Simulation summary

Cr4AlC3 in P63/mmc / r2SCAN meta-GGA / volume per atom: 10.2 Å3/atom
ScInN2 in P4/mmm / r2SCAN meta-GGA / volume per atom: 12.0 Å3/atom
Ta2NbO8 in C2 / r2SCAN meta-GGA / volume per atom: 13.3 Å3/atom
tongbaite (Cr3C2), no spin / r2SCAN meta-GGA / volume per atom: 8.6 Å3/atom [experiment: Cr3C2 (Pnma): volume = 9.02 Å³/atom (diffraction)]
La3Ag3Al2 in Pm / r2SCAN meta-GGA / volume per atom: 25.3 Å3/atom
Cu2As in Amm2, no spin / r2SCAN+rVV10 / volume per atom: 14.4 Å3/atom [experiment: Cu2As (P4/nmm): volume = 14.21 Å³/atom (diffraction)]
NiHfTe4 in P-3m1 / r2SCAN+rVV10 / volume per atom: 26.5 Å3/atom
PBr5 in F-43m / r2SCAN meta-GGA / volume per atom: 75.4 Å3/atom [experiment: PBr5 (Pbcm): volume = 32.83 Å³/atom (diffraction)]